According to r2SCAN+rVV10 with independent particles and HSE06's gap, Sb3AsS6 [Pmc2_1] has a spread in the absorption edge across light polarizations of 0.14 eV, a high-frequency dielectric constant ε_∞ in the independent-particle approximation of 11.64 and an absorption coefficient at 589 nm of 12.28 per μm.
At the r2SCAN+U with independent particles and HSE06's gap level, MnGeF6 [Fm-3m] (gap: HSE06, wavelength: 193, thickness: 500) shows a spread in the absorption edge across light polarizations of 0.28 eV, an absorption coefficient at 193 nm of 4.86 per μm, a theoretical maximum solar cell efficiency for a film 500 nm thick of 0.0 %, a high-frequency dielectric constant ε_∞ in the independent-particle approximation of 1.98 and an Abbe coefficient of 67.4.
According to r2SCAN with independent particles and r2SCANh's gap, Sr3CdO4 [Pm-3m] (gap: own, wavelength: 589, thickness: 500) has a spread in the absorption edge across light polarizations of 0.00 eV, an absorption coefficient at 589 nm of 0.43 per μm, a theoretical maximum solar cell efficiency for a film 500 nm thick of 14.9 % and a high-frequency dielectric constant ε_∞ in the independent-particle approximation of 4.07.
According to r2SCAN with independent particles and r2SCANh's gap, Pb3SnTe4 [P4/mmm] (gap: own, wavelength: 589, thickness: 500) has a spread in the absorption edge across light polarizations of 0.04 eV, an absorption coefficient at 589 nm of 68.25 per μm, a theoretical maximum solar cell efficiency for a film 500 nm thick of 24.1 % and a high-frequency dielectric constant ε_∞ in the independent-particle approximation of 23.75. In experiments on Sn0.25Pb0.75Te (alloy, Fm-3m), the electronic permittivity is 38 (film, 300 K, infrared reflectivity).
At the r2SCAN with independent particles and HSE06's gap level, Hf2ZrN4 [Cmcm] shows a spread in the absorption edge across light polarizations of 0.54 eV, a high-frequency dielectric constant ε_∞ in the independent-particle approximation of 9.64, a theoretical maximum solar cell efficiency for a film 500 nm thick of 12.9 % and an absorption coefficient at 589 nm of 19.43 per μm.
According to r2SCAN with independent particles and r2SCANh's gap, Al2SiSe [I-42d] (gap: own, wavelength: 589, thickness: 500) has a spread in the absorption edge across light polarizations of 0.04 eV, an absorption coefficient at 589 nm of 0.01 per μm, a theoretical maximum solar cell efficiency for a film 500 nm thick of 8.4 % and a high-frequency dielectric constant ε_∞ in the independent-particle approximation of 8.49.
According to r2SCAN with independent particles and HSE06's gap, ordered Sb2Se1.5S1.5 [Pmc2_1] has a spread in the absorption edge across light polarizations of 0.14 eV, a high-frequency dielectric constant ε_∞ in the independent-particle approximation of 15.56, a theoretical maximum solar cell efficiency for a film 500 nm thick of 30.1 % and an absorption coefficient at 589 nm of 19.50 per μm.
According to r2SCAN+rVV10 with independent particles and HSE06's gap, InAlSe3 [P6_1] has a spread in the absorption edge across light polarizations of 0.09 eV, a high-frequency dielectric constant ε_∞ in the independent-particle approximation of 6.33, a theoretical maximum solar cell efficiency for a film 500 nm thick of 6.8 % and an absorption coefficient at 589 nm of 0.00 per μm.
According to r2SCAN+rVV10 with independent particles and HSE06's gap, CaAlSiH [P3m1] has a spread in the absorption edge across light polarizations of 0.01 eV, a high-frequency dielectric constant ε_∞ in the independent-particle approximation of 11.96, a theoretical maximum solar cell efficiency for a film 500 nm thick of 11.5 % and an absorption coefficient at 589 nm of 11.24 per μm.
According to r2SCAN with independent particles and HSE06's gap, SiPN3 [P2_1] (gap: HSE06, wavelength: 589, thickness: 500) has a spread in the absorption edge across light polarizations of 0.39 eV, an absorption coefficient at 589 nm of 0.00 per μm, a theoretical maximum solar cell efficiency for a film 500 nm thick of 0.0 %, a high-frequency dielectric constant ε_∞ in the independent-particle approximation of 3.77 and an Abbe coefficient of 48.1.
At the r2SCAN with independent particles and HSE06's gap level, LuZn3P3 [P6_3/mmc] (gap: HSE06, wavelength: 589, thickness: 500) shows a spread in the absorption edge across light polarizations of 0.17 eV, an absorption coefficient at 589 nm of 0.00 per μm, a theoretical maximum solar cell efficiency for a film 500 nm thick of 5.6 % and a high-frequency dielectric constant ε_∞ in the independent-particle approximation of 10.74.
According to r2SCAN with independent particles and HSE06's gap, KInSe2 [I-42d] has a spread in the absorption edge across light polarizations of 0.83 eV, a high-frequency dielectric constant ε_∞ in the independent-particle approximation of 5.11, a theoretical maximum solar cell efficiency for a film 500 nm thick of 13.3 % and an absorption coefficient at 589 nm of 0.00 per μm.